DFT results

Rb3VO4 (rubidium orthovanadate) (space group I-42m, #121) was studied in DFT-r2SCAN, where its volume equals 21.0 Å³ per atom. Within DFT-r2SCAN, Na5Bi2 (space group R-3m) is found to have a net moment of 0.00 μB per atom. Mg2Sr2LiN3 (space group P63/mmc, #194) was studied in DFT-PBE, where its volume equals 14.7 Å³ per atom. Within DFT-r2SCAN, In2Pt3Pd3Ge (space group P-62m, #189) is found to have a shear modulus of 29 GPa and a Young's modulus of 81 GPa. Within DFT-r2SCAN, Tl2Rh (space group I4/mcm, #140) is found to have a shear modulus of 28 GPa and a Young's modulus of 73 GPa. Within r2SCAN+U+rVV10, NbMnI4 (space group P-3m1, #164) is found to have a largest atomic moment of 4.60 μB, a magnetisation of 0.00 T and a lead of parallel spins over the best other order of -70 meV per magnetic atom. Within DFT-PBE, NdTiN2 (space group R-3m) is found to have a bulk modulus of 191 GPa. Within DFT-r2SCAN, Rh5Ca2B4 (space group Fmmm, #69) is found to have a calculated band gap of 0.00 eV. RbK3Pt2Te4 (space group Cm) was studied in r2SCAN+rVV10, where its volume equals 33.3 Å³ per atom. Within DFT-PBE, Fe2Ga (space group P63/mmc) is found to have a largest atomic moment of 2.35 μB, a magnetisation of 1.37 T, a size of the spin polarisation at Fermi level of 53 % and a lead of parallel spins over the best other order of 95 meV per magnetic atom. Within DFT-r2SCAN, MoSCl (space group F-43m, #216) is found to have a density of 4.67 g/cm³, an energy above competing phases of -23 meV/atom and a cohesive energy of 4.39 eV/atom. Within DFT-PBE, Mn3MgCu2O8 (space group R-3m, #166) is found to have an energy of formation of -1.58 eV per atom. WCaSrBaO6 (space group F-43m, #216) was studied in DFT-r2SCAN, where its density equals 6.25 g/cm³, its energy above competing phases equals 38 meV/atom and its cohesive energy equals 6.12 eV/atom. Within r2SCAN+rVV10, InSeBr (indium selenobromide) (space group R3m, #160) is found to have an energy of formation of -0.83 eV per atom. Within DFT-r2SCAN, YMg2F7 (space group P-31m) is found to have a volume of 11.2 Å³ per atom. Within spin-polarised G0W0 from r2SCAN (with PBE+U's spin-orbit coupling added), CrAsO4 (space group I41md) (start: r²SCAN) is found to have a band gap by G0W0 from r2SCAN with spin-orbit coupling of 1.47 eV, a splitting of the conduction edge between the spins by G0W0 from r2SCAN with spin-orbit coupling of 0.00 eV and a margin from the conduction edge up to the lowest empty d level by G0W0 from r2SCAN with spin-orbit coupling of 1.44 eV. Lu2NbO5(OH) (space group P21) was studied in DFT-r2SCAN, where its density equals 7.60 g/cm³, its energy above competing phases equals 131 meV/atom and its cohesive energy equals 6.51 eV/atom. Within r2SCAN+rVV10, In4NaBr5 (space group Immm, #71) is found to have an energy of formation of -0.94 eV per atom. Within DFT-r2SCAN, Mn2GdH6 (space group F-43m, #216) is found to have a calculated least direct gap of 1.59 eV. Rb2O (space group I4/m) was studied in r2SCAN+rVV10, where its density equals 2.93 g/cm³, its energy above competing phases equals 88 meV/atom, its cohesive energy equals 2.54 eV/atom and its states at Fermi level equals 0.16 per eV per atom. In experiments on Rb2O (Fm-3m), the density is 4 g/cm³ and the cohesive energy is 179.8 kcal/mol (experimental atomization energy per formula unit). Ni3Ta3B2P (space group P-6, #174) was studied in DFT-PBE, where its calculated band gap equals 0.00 eV. Within DFT-r2SCAN, Nb3Eu2CsO10 (space group P4/mmm, #123) is found to have an energy of formation of -3.06 eV per atom. Within DFT-r2SCAN, Cs2NaP7 (space group P1) is found to have an electronic permittivity by r2SCAN of 3.81. LuPO4 (lutetium(III) phosphate) (space group P4/nbm, #125) was studied in DFT-r2SCAN, where its volume equals 10.4 Å³ per atom. As measured, LuPO4 (I41/amd) has a volume of 11.44 Å³/atom (298 K, diffraction).